First-principles data

At the r²SCAN+rVV10 level, PbTl3RbS3 (space group P21/m, no. 11) shows a modulus of rigidity of 11 GPa and a Young modulus of 27 GPa.
According to GGA-PBE, L10 IrMn has a modulus of rigidity of 166.5 GPa and a Young modulus of 405 GPa.
At the r²SCAN level, MoAlF6 (space group R-3, no. 148) shows a modulus of rigidity of 36 GPa and a Young modulus of 78 GPa.
At the r²SCAN level, Ru3ThC (space group Pm-3m, no. 221) (no spin) shows a modulus of rigidity of 111 GPa and a Young modulus of 288 GPa.
At the r²SCAN+rVV10 level, RbNi3AlO8 (space group Cm) shows a modulus of rigidity of 83 GPa and a Young modulus of 216 GPa.
At the r²SCAN level, BeAl2O4 (space group Pnma) shows a modulus of rigidity of 164 GPa and a Young modulus of 399 GPa. Experimentally, it has a shear modulus of 160 GPa (single crystal, aggregate average of measured single-crystal elastic constants) and a Young's modulus of 446 GPa.
At the r²SCAN level, hexagonal Eu2O3 shows a modulus of rigidity of 54 GPa and a Young modulus of 143 GPa. In the lab, Eu2O3 (C2/m) shows a shear modulus of 58.4 GPa (polycrystal, sonic resonance) and a Young's modulus of 147.7 GPa (polycrystal, sonic resonance).
According to r²SCAN, HgCu2S2 (space group P21/c, no. 14) has a modulus of rigidity of 17 GPa and a Young modulus of 48 GPa.
According to GGA-PBE, Pt2CaB (space group P6222, no. 180) has a modulus of rigidity of 40.6 GPa and a Young modulus of 111 GPa.
At the r²SCAN level, CuTlO2 (space group Cmcm, no. 63) shows a modulus of rigidity of 11 GPa and a Young modulus of 30 GPa.
At the GGA-PBE level, BeLiP (space group P4/nmm, no. 129) shows a modulus of rigidity of 43 GPa and a Young modulus of 105 GPa.
At the r²SCAN level, V2N (space group Pnma, no. 62) shows a modulus of rigidity of 156 GPa and a Young modulus of 391 GPa.
At the r²SCAN+rVV10 level, PbCa2 (space group Pnma, no. 62) shows a modulus of rigidity of 18 GPa and a Young modulus of 46 GPa.
At the r²SCAN+U level, Fe2CaO4 (space group P-6, no. 174) shows a modulus of rigidity of 79.3 GPa and a Young modulus of 206 GPa.
According to r²SCAN, WRePt2 (space group Cmcm) has a modulus of rigidity of 153 GPa and a Young modulus of 398 GPa.
According to GGA-PBE, SnMnMo3V5 (space group Cm, no. 8) has a modulus of rigidity of 81 GPa and a Young modulus of 214 GPa.
According to r²SCAN+rVV10, RbBSe3 (space group P21/c, no. 14) has a modulus of rigidity of 11 GPa and a Young modulus of 27 GPa.
At the r²SCAN level, ScPd6Al (space group Fm-3m) shows a modulus of rigidity of 56 GPa and a Young modulus of 151 GPa.
According to r²SCAN, Al2CaO4 (space group I-4, no. 82) has a modulus of rigidity of 33 GPa and a Young modulus of 86 GPa.
According to GGA-PBE, ZrMnSiH (space group P4/nmm) has a modulus of rigidity of 90 GPa and a Young modulus of 227 GPa.
According to r²SCAN, MoScN2 (space group P63/mmc, no. 194) has a modulus of rigidity of 127 GPa and a Young modulus of 330 GPa.
At the r²SCAN level, PbCa (space group Cmcm, no. 63) shows a modulus of rigidity of 18 GPa and a Young modulus of 46 GPa.
At the r²SCAN level, ReW3Hf2 (space group P63/mmc, no. 194) shows a modulus of rigidity of 93.2 GPa and a Young modulus of 248 GPa.
At the r²SCAN level, CaZnSi (space group P63/mmc) shows a modulus of rigidity of 50 GPa and a Young modulus of 117 GPa.
According to r²SCAN, brown phase CuNd2BaO5 has a modulus of rigidity of 66 GPa and a Young modulus of 170 GPa.
At the r²SCAN level, BeCo3W2 (space group Cmcm, no. 63) (no spin) shows a modulus of rigidity of 144 GPa and a Young modulus of 372 GPa.
According to r²SCAN+rVV10, HgRb2Te (space group Fm-3m, no. 225) has a modulus of rigidity of 10 GPa and a Young modulus of 25 GPa.
According to r²SCAN+rVV10, CdSe (space group Fm-3m, no. 225) has a modulus of rigidity of 36 GPa and a Young modulus of 92 GPa. As measured, CdSe (P63mc) has a shear modulus of 15.29 GPa (polycrystal, 295 K, from pulse-echo speeds of sound) and a Young's modulus of 50 GPa.
According to r²SCAN+rVV10, Cs2TlInTe4 (space group I-42m) has a modulus of rigidity of 11 GPa and a Young modulus of 27.5 GPa.
At the r²SCAN level, BiLu2O2 (space group I4/mmm, no. 139) shows a modulus of rigidity of 38 GPa and a Young modulus of 98 GPa.
According to r²SCAN, GaInBa (space group P63/mmc, no. 194) has a modulus of rigidity of 25 GPa and a Young modulus of 61 GPa.
At the GGA-PBE level, Pt5P2 (space group C2/c, no. 15) shows a modulus of rigidity of 22 GPa and a Young modulus of 61 GPa.